Q: What does rVV10 give for CClN (Pmmn) (under an applied pressure of 1.5 GPa)?
A: The cell volume per atom is 17.2 Å3/atom.
As measured, CClN (Pmmn) at ambient pressure has a volume of 21.63 Å³/atom (diffraction).

Task: estimate the HSE06 result for CsRbCa2P2 (P4mm).
Answer: calculated direct gap Eg,dir 2.578 eV and directionally averaged hole effective mass (harmonic mean) 0.937 m_0

Task: estimate the MACE-MPA-0 (machine-learned potential) result for HfW2TaC4 (C2/m).
Answer: lowest optical-branch frequency at the BZ center (negative for an imaginary mode) 30.85 cm^-1

Task: estimate the r²SCAN result for MgIn2N (P63/mmc).
Answer: crystallographic density Dx 6.086 g cm⁻³, mean distance to the closest neighbouring atom 2.546 Å, cell parameter a 3.352 Å, unit cell dimension c 15.03 Å and avg. NN distance at the In site (3 neighbors) 2.371 Å

Task: estimate the PET-OMat-S (machine-learned potential) result for PdNi12Ag3 (P4/mmm).
Answer: lowest optical-branch frequency at the BZ center (negative for an imaginary mode) 68.39 cm^-1

Q: What does r²SCAN give for Ba2Sr2Se3Te (I4/mmm)?
A: The electron effective mass m* is 0.40 m_0.

Q: What does HSE06 give for NaSeO2F (P21/m)?
A: The cell volume per atom is 15.5 Å3/atom.

Q: What does SOGGA11 give for In3GaP3Sb (Amm2)?
A: The E_f is -0.15 eV per atom.

Q: What does rVV10 give for C6H11AuCl2S3 (P212121) (-1% strain applied along the [001] axis)?
A: The directionally averaged hole effective mass (harmonic mean) is 4.840 m_0, the energy difference ΔE with respect to the unstrained lattice is 0.098 meV/atom and the uniaxial stress (tension positive) is -0.192 GPa.

Q: What does B1WC give for SiSe2 (P-3m1)?
A: The calculated direct gap Eg,dir is 1.970 eV and the median of the optical transition energies is 6.046 eV.

Q: What does PBEsol give for SbInF6 (R-3) (remark: doubtful: it relaxed to a cell whose proportions differ from the given one's by over 8%)?
A: The directionally averaged hole effective mass (harmonic mean) is 1.352 m_0, the Voigt–Reuss–Hill shear modulus is 13.19 GPa, the isotropic Young's modulus in the Voigt–Reuss–Hill (VRH) scheme is 26.33 GPa, the c11 is 23.99 GPa and the c12 is -10.71 GPa.

Q: What does r2SCAN+D3(BJ) give for Al2SnI6 (R3)?
A: The cell volume per atom is 41.0 Å3/atom.